1. tetragonal Y2PtZn [P4/mmm, no. 123]: BLYP wavenumber of the lowest-lying optical phonon at the Brillouin zone centre (negative if imaginary) 72.97 cm-1
2. rhombohedral IrCo [R-3m, no. 166], ε_biax = -2.4% in the (11-20) plane: DFT-PBEsol strain perpendicular to the (11-20) plane 1.510 %
3. tetragonal CdSnO2 [P4mm, no. 99], lattice parameters set to MgSnO2 values: HSE06@PBE theoretical band gap E_g 1.09 eV
4. BN [F-43m], -1.2% uniaxial strain along [110]: DFT (r2SCAN) ε(0) 6.9 [observed: unstrained BN (F-43m): static permittivity 7.1 (300 K, infrared reflectivity)]
5. cubic spinel CuRh2O4: DFT-PBE total magnetic moment per atom 0.00 μB/atom
6. orthorhombic CdCoF4 [Cmmm, no. 65]: mBJ maximum local spin moment 2.858 μB
7. monoclinic Pt2Ni2GeSi3 [Pm, no. 6], ε_biax = -0.8% in the (001) plane: DFT-PBEsol longest center-to-vertex distance in the Ni coordination polyhedron 2.947 Å, strain perpendicular to the (001) plane 0.886 %
8. W2SeTe3 [P3m1]: PBE+D3(BJ) theoretical density 9.945 g/cc, mean nearest-neighbor separation 2.665 Å, lattice constant a 3.442 Å, lattice parameter c 13.50 Å, average nearest-neighbor distance at the 6-coordinate W site 2.679 Å